How well do first-principles methods describe Pb3Ga10GeO20 (C2/m)?

Volume
- calculated, r²SCAN: 13.02 Å³/atom
- expt.: 12.95 Å³/atom (diffraction)